Simulation summary

We ran PBE on a sheet of PbCl2 and found that its mean in-plane Young's modulus of the sheet is 16.95 N/m.
When Co3 Pd1 Si4 (#146) is calculated with PBEsol (remark: doubtful: it includes the strain energy of another functional's geometry), the formation energy is -0.59 eV per atom.
When SnGa2O4 (Ama2) (+4.5% shear strain between [001] and [100]) is calculated with PBEsol, the energy relative to the unstrained cell is 3.195 meV/atom and the shear stress is 1.547 GPa.
When BiPd (Cmc21) is measured, a = 8.707, b = 7.203, c = 10.662 Å (diffraction, on the paper's own axes). When unstrained BiPd (sobolevskite, P63/mmc) is measured, the density is 11.88 g/cm³ (X-ray density). When β-BiPd (+0.5% (001) biaxial strain) is calculated with PBE, the lattice constant a is 8.968 Å, the lattice constant b is 7.357 Å, the lattice constant c is 10.70 Å, the density is 11.87 g/cm³, the mean distance to the nearest neighbour is 2.899 Å and the shortest distance from Pd to its first shell of neighbours is 2.883 Å.
We ran PET-OMat-S (machine-learned potential) on Fe2 K1 O4 Sc1 (#123) and found that its elastic constant C44 is 5.45 GPa.
We ran PBEsol on NbZr3Si4 (Pmmm) and found that its density of states within about 0.2 eV of the Fermi level is 0.518 states/eV per atom.
When Ba1 Ca1 O6 Sn2 (#99) is calculated with PBE (remark: doubtful), the hole mass (harmonic mean over directions) is 1.579 m_e.
We ran r²SCAN on a freestanding sheet of Ca1 H4 Mg1 O4 and found that its computed band gap is 4.21 eV.
We ran PBEsol on C1 Hf2 N1 (#166) (+1% (11-20) biaxial strain) and found that its density of states within about 0.2 eV of the Fermi level is 0.225 states/eV per atom, its mean Fermi velocity is 8.988 10⁵ m/s, its energy relative to the unstrained cell is 4.133 meV/atom and its mean in-plane stress, positive in tension is 5.693 GPa.
We ran SCAN on Y2GeSiO7 (Cm) (-1.5% uniaxial strain along [001]) and found that its computed smallest direct gap is 4.877 eV.
We ran r²SCAN on a sheet of SnPtSe4 and found that its ionization energy is 5.78 eV.
We ran PW91 on Pd1 Pt3 (#123) (at the lattice parameters of PdNi3) and found that its density of states within about 0.2 eV of the Fermi level is 1.208 states/eV per atom and its mean Fermi velocity is 4.589 10⁵ m/s.
We ran MACE-MPA-0 (machine-learned potential) on Au1 In4 Pd1 Sb4 (#21) and found that its volume is 25.9 Å³ per atom.
We ran PET-OMAD-S (machine-learned potential) on C2 N3 Zr5 (#166) (+3% (0001) biaxial strain) and found that its energy relative to the unstrained cell is 27.54 meV/atom and its mean in-plane stress, positive in tension is 11.48 GPa.
As measured, LiNbO3 (R-3) has a highest zone-centre phonon of 738 cm⁻¹ (powder, Raman scattering). We ran LDA on ilmenite-type LiNbO3 (R-3) (remark: without LO-TO splitting) and found that its highest zone-center phonon is 784 cm⁻¹.
We ran LDA on As1 Ga1 In2 P2 (#156) and found that its elastic constant C33 is 138.4 GPa, its elastic constant C44 is 32.38 GPa, its Poisson's ratio (Hill average) is 0.279, its Vickers hardness (empirical estimate) is 5.551 GPa, its longitudinal speed of sound in a polycrystal is 4.885 km/s and its transverse speed of sound in a polycrystal is 2.704 km/s.